Calculated properties

hafnium germanate (space group I$\bar{4}$m2, tetragonal)
functional: DD-PBE0
calculated E$_g$: 5.53 eV

BaMgAg2 (space group R-3m)
functional: AM05
minimum optical phonon frequency ω$_{min}$ at the Γ point (imaginary modes negative): 71.96 cm-1

A15 IrTi$_3$, biaxial ε$_∥$ = +2.4%, (001) plane
functional: SevenNet-l3i5 (machine-learned potential)
volume: 16.0 Å³/atom
expt.: unstrained IrTi3 (Pm-3n): volume = 15.64 Å³/atom (diffraction)

AgSn2 (space group Fm-3m), +1.6% biaxial strain in the (111) plane
functional: PBEsol+D3(BJ)
remark: without LO-TO splitting
maximum zone-center phonon frequency (no LO-TO splitting): 139 cm-1

GaAg$_2$BO$_4$ (space group I$\bar{4}$, tetragonal), biaxial ε$_∥$ = +1.5%, (001) plane
functional: HSE06
remark: without LO-TO splitting
maximum zone-center phonon frequency (no LO-TO splitting): 883 cm-1

Al$_2$BP$_3$ (space group P3m1, trigonal)
functional: TASK
calculated E$_g$: 1.81 eV

Ir$_3$Co$_2$Ti$_3$ (space group P$\bar{6}$2m, hexagonal), uniaxial strain ε = -3.6% along [0001]
functional: HISS
volume: 13.1 Å³/atom

CdMg$_7$O$_8$ (space group Cmmm, orthorhombic)
functional: r²SCAN
remark: without LO-TO splitting
maximum zone-center phonon frequency (no LO-TO splitting): 645 cm-1

CdSrBaAs$_2$ (space group Cmc2$_1$, orthorhombic)
functional: optB88-vdW
remark: doubtful: it includes the strain energy of another functional's geometry
E$_{form}$: -1.05 eV per atom

PtTiS$_2$Se$_2$ (space group P$\bar{3}$m1, trigonal)
functional: LDA
E$_{form}$: -0.88 eV per atom

AlGa$_2$ZnBa (space group I$\bar{4}$m2, tetragonal)
functional: LDA
E$_{form}$: -0.40 eV per atom

delafossite LaCuO2 (space group R-3m)
functional: r²SCAN
minimum optical phonon frequency ω$_{min}$ at the Γ point (imaginary modes negative): 114.8 cm-1

LaSeO$_3$H (space group P2$_1$/m, monoclinic)
functional: PBEsol
E$_{form}$: -1.56 eV per atom

NbCuO$_3$ (space group C2/m, monoclinic), biaxial ε$_∥$ = -1%, (001) plane
functional: HSE06
maximum first-shell Nb–neighbour separation r$_{max}$: 2.246 Å
lattice strain perpendicular to the (001) planes: 0.362 %

Si$_2$C$_3$ (space group I$\bar{4}$m2, tetragonal)
functional: HSE06
calculated minimum direct energy gap: 2.569 eV

Bi$_4$O$_2$S$_2$TeSe (space group Cm, monoclinic)
functional: rVV10
incompressibility: 29 GPa